monoclinic Er2Rh3SiH2 in #8 was studied in r²SCAN, where its ρ equals 10.30 g/cm3 and its density of states at the Fermi level equals 0.309 per eV per atom.
Within r2SCAN+U, monoclinic NaAg3Fe2O6 in #12 is found to have a ΔHf of -1.03 eV/atom.
TlYTe2 in R-3m was studied in HSE, where its calculated minimum direct band gap equals 2.00 eV.
Within r²SCAN, CsSb(PO4)2 in P-3 is found to have a calculated band gap of 4.10 eV.
Within DD-r2SCANH with spin-orbit coupling, hexagonal BaZnOTe in #186 is found to have a calculated band gap of 3.40 eV.
Within r2SCANh, monoclinic ordered Hg0.5Cd0.5O in #12 is found to have a calculated band gap of 1.78 eV.
Within r2SCAN+rVV10, orthorhombic Y(BH4)Br2 in #44 is found to have a ρ of 3.25 g/cm3, an energy relative to the most stable decomposition products of 14 meV/atom and a cohesion energy of 3.79 eV/atom.
tetragonal PtVO4 in #109 was studied in r²SCAN, where its maximum atomic magnetic moment μ_max equals 0.84 Bohr magnetons, its magnetization equals 0.00 T and its E(lowest non-FM order) − E(FM) equals -6 meV per magnetic atom.
Within HSE, LiLuO2 in I41/amd is found to have a calculated band gap of 5.89 eV.
Within r2SCAN+rVV10, orthorhombic Cs2HfTe3 in #63 is found to have a net spin moment of 0.00 Bohr magnetons per atom.
tetragonal Rb2LiAlSb2 in #115 was studied in GGA-PBE, where its net spin moment equals 0.00 Bohr magnetons per atom.
Within r2SCAN+U, triclinic K2Cr3SbO8 in #2 is found to have an average volume per atom of 14.1 Å³/atom.
Within LAK, orthorhombic distrontium silicide is found to have an average volume per atom of 33.6 Å³/atom. When Sr2Si (Pnma) is measured, the volume is 33.35 Å³/atom (diffraction).
orthorhombic aluminum monoxycarbide in #33 was studied in r²SCAN, where its ΔHf equals -1.43 eV/atom.
Within r2SCAN+rVV10, orthorhombic Ag2GeTe3 in #44 is found to have a net spin moment of 0.00 Bohr magnetons per atom.
orthorhombic K2Be3S4 in #72 (no spin) was studied in GGA-PBE, where its ΔHf equals -1.14 eV/atom.
Within GGA-PBE, K2As3 in Fmmm is found to have a ρ of 3.03 g/cm3 and a cohesion energy of 2.55 eV/atom.
Within GGA-PBE, tetragonal CeTiGeH in #129 is found to have a ρ of 6.43 g/cm3, an energy relative to the most stable decomposition products of -24 meV/atom, a cohesion energy of 4.57 eV/atom and a density of states at the Fermi level of 1.71 per eV per atom.
rhombohedral RbAsO3 in #148 was studied in the learned potential PET-MAD, at its own relaxed structure and not DFT's, where its volume V after geometry optimisation with a machine-learned force field equals 21.13 Å³/atom, its E_f (MLIP energies, MLIP-relaxed geometries) equals -1.645 eV/atom and its ML-potential decomposition energy (negative if stable, all structures relaxed with the same potential) equals 19 meV/atom.
cubic potassium fluorosilicate was studied in PBE0, where its calculated minimum direct band gap equals 10.38 eV, its ρ equals 2.66 g/cm3 and its energy relative to the most stable decomposition products equals -64 meV/atom. Measurements on it find an optical gap of 9.6 eV (powder, 7.3 K, exciton peak in synchrotron VUV luminescence excitation spectrum) and a density of 2.665 g/cm³ (hieratite, synthetic).
monoclinic GeNb2O7 in #15 was studied in time-dependent LDA, where its TDDFT principal electron energy-loss peak position equals 25.1 eV.
rhombohedral TlSnS2 in #166 was studied in r²SCAN, where its net spin moment equals 0.00 Bohr magnetons per atom.
Within r2SCANh, tetragonal manganese dioxide in #141 is found to have a net spin moment of 0.00 Bohr magnetons per atom.
Within r²SCAN, trigonal Nb2PbC in #164 is found to have a K0 of 76 GPa.